First-principles data

Compound, Space group, System, Method, Remark, Result, expt.
Fe3Pd5, Pmm2, -, MACE-MPA-0 (machine-learned potential), -, bulk modulus K 164 GPa, -
Mo3NbS8, "P-6m2, no. 187", -, PBEsol, doubtful: it includes the strain energy of another functional's geometry, formation energy from the elements -1.18 eV/atom, -
SnPb3Se2Te2, Pm, -, r2SCAN, -, cell volume per atom 32.6 Å^3/atom, -
Ag2AuSn, Fm-3m, -, AM05, -, electronic DOS in a window of about ±0.2 eV centered on the Fermi energy 0.273 states/eV per atom; average Fermi velocity 11.18 10⁵ m/s, -
Cs2AuAsCl6, P4/mmm, -, PBEsol, -, formation energy from the elements -1.16 eV/atom, -
Pb2ZrTiO6, "I4mm, no. 107", -, PBE, -, cell volume per atom 14.6 Å^3/atom, -
WMo5, "C2/m, no. 12", -, LAK, -, computed bandgap 0.00 eV, -
ZrHfN, Pmn21, -, r2SCAN, -, electronic DOS in a window of about ±0.2 eV centered on the Fermi energy 0.407 states/eV per atom, -
AgLaO2, "R-3m, no. 166", in the unit cell of KLaO2, PBE, -, harmonic mean of the directional hole effective masses 0.971 m0, -
CdZn5STe5, "P3m1, no. 156", -, PBE, doubtful: it includes the strain energy of another functional's geometry, formation energy from the elements -0.36 eV/atom, -
rhombohedral WS2, -, applied [1-100]–[0001] shear of +1.2%, PET-OMAD-S+D3(BJ) (machine-learned potential), -, softest optical mode frequency at q = 0 (negative if unstable) 289.1 1/cm, -
Pb4MgSe3Te2, "R3m, no. 160", -, PET-OMAD-S (machine-learned potential), without LO-TO splitting, highest optical phonon frequency at Γ 217 1/cm, -
RuIr2Co, "C2/m, no. 12", "(001) biaxial strain, ε∥ = +1.6%, ε⊥ = 0", MACE-MPA-0 (machine-learned potential), -, E_strain 15.74 meV per atom; average of the two in-plane principal stresses (tension taken as positive) 11.07 GPa, -
Be5ZnO6, "Cm, no. 8", under biaxial strain of -1% in the (001) plane, PBE, -, maximum first-shell bond length around beryllium 1.718 Å; strain along the (001) plane normal 0.508 %, -
KNi2Se2, "I4/mmm, no. 139", -, PBEsol, -, a-axis length 3.879 Å; cell parameter along the c axis 12.80 Å; crystal density 5.419 g cm⁻³; mean nearest-neighbour distance 2.542 Å, "a = 3.893, c = 13.316 Å (ThCr2Si2-type tetragonal, 15 K, neutron powder diffraction)"
Ge2Sc2S2Te3, "Cm, no. 8", at 3 gigapascals, HSE06, -, computed bandgap 0.99 eV, -
RuAlN, P4/nmm, -, BLYP, -, electronic DOS in a window of about ±0.2 eV centered on the Fermi energy 0.363 states/eV per atom, -
SnSSe, -, free-standing 2D crystal, HSE06, -, EA 4.86 eV, -
MnCoPt3Ni3, "Pmm2, no. 25", -, PBE, -, a-axis length 3.778 Å; b-axis lattice constant 3.791 Å; cell parameter along the c axis 7.370 Å; crystal density 13.77 g cm⁻³; mean nearest-neighbour distance 2.608 Å, -
NaSnP, "P4/nmm, no. 129", -, PBEsol, -, cell volume per atom 26.3 Å^3/atom, -
Sb3Te4, "P6_3/m, no. 176", -, MACE-MPA-0 (machine-learned potential), -, softest optical mode frequency at q = 0 (negative if unstable) -32.41 1/cm, -
Sr2ZrTiO6, "I4/m, no. 87", at 6 gigapascals, PBE, -, cell volume per atom 12.7 Å^3/atom, -
Fe5Pt2Ni3, "P4/mmm, no. 123", "(001) biaxial strain, ε∥ = +1%, ε⊥ = 0", PBEsol, -, mean nearest-neighbour distance 2.533 Å; smallest first-neighbour distance of platinum 2.618 Å; maximum first-shell bond length around platinum 2.668 Å, -
Cu2S, "Pn-3m, no. 224", under biaxial strain of -1.5% in the (001) plane, r2SCAN, -, crystal density 4.484 g cm⁻³; mean nearest-neighbour distance 2.124 Å; smallest first-neighbour distance of sulfur 2.124 Å; maximum first-shell bond length around sulfur 2.124 Å; strain along the (001) plane normal 2.744 %, unstrained Cu2S (phase not stated): density = 5.79 g/cm³